Simulation summary

Within HLE16, CdGaAsS [R3m] is found to have a CBM effective mass of 0.09 m_0.

Within DFT-HSE06, monoclinic Ga₂B₂N₂SbAs [Cm, #8] is found to have an enthalpy of formation of -0.07 eV atom⁻¹.

tetragonal MnInSn [I4mm, #107] was studied in DFT-HSE06, where its lowest ω_opt(Γ) (< 0 if imaginary) equals 35.40 1/cm.

ScTiIrGa [P4mm] was studied in PBEsol+DMFT, where its highest long-lived on-site d-electron moment in the paramagnetic (PM) phase equals 0.195 Bohr magnetons, its largest instantaneous d-electron local moment equals 1.606 Bohr magnetons and its quasiparticle mass renormalisation equals 1.105.

rhombohedral RbScC₂O₆ [R3̄, #148] was studied in DFT-PBEsol (remark: doubtful), where its directionally averaged hole effective mass (harmonic mean) equals 4.304 m_0.

Within DFT (LDA), trigonal RbAgSnCl₆ [P312, #149] (constrained to the CsAgSnCl₆ lattice) is found to have a lowest ω_opt(Γ) (< 0 if imaginary) of 13.58 1/cm.

Ca3Zn [Pm-3m] was studied in r2SCAN+SOC, where its DOS near EF (about ±0.2 eV) equals 1.109 states/eV per atom.

Within AM05, orthorhombic Mg₄MnSe₂Te₃ [Imm2, #44] (remark: not the ground state) is found to have a net magnetic moment μ of 0.50 μ_B/atom.

Within DFT-r2SCAN, rhombohedral BiInO₃ [R3c, #161] is found to have a volume per atom of 14.5 Å³ per atom. Experiment gives BiInO3 (Pna21) a volume of 13.99 Å³/atom (diffraction).

Within DFT-PBEsol, triclinic Pd₃Ni₃CuAu₂In₃ [P1̄, #2] is found to have a polycrystalline shear wave velocity of 2.257 km s⁻¹ and a Debye temperature from elastic wave velocities of 306.8 K.

hexagonal Co₃N (-1.5% equibiaxial strain in (112̄0)) was studied in DFT-PBEsol, where its net magnetic moment μ equals 0.60 μ_B/atom.

Within DFT-r2SCAN, L12 VRh₃ (uniaxial [111] strain of +1.5%) (remark: without LO-TO splitting) is found to have a top zone-centre optical mode of 239 1/cm.

rhombohedral Ba₂Cd₃Ge [R3̄m, #166] was studied in WC, where its calculated band gap equals 0.00 eV.

monoclinic SrTiF₅ [C2/c, #15] was studied in optPBE-vdW, where its largest atomic spin magnetic moment equals 0.897 Bohr magnetons.

Within DFT-r2SCAN, tetragonal CuAu₂Zn [P4mm, #99] is found to have a volume per atom of 15.1 Å³ per atom.

Within rev-vdW-DF2, 1T-HfSe₂ (uniaxial [0001] strain of -2%) is found to have an energy relative to the unstrained structure of 1.933 meV atom⁻¹ and a uniaxial stress (tension positive) of -0.892 GPa.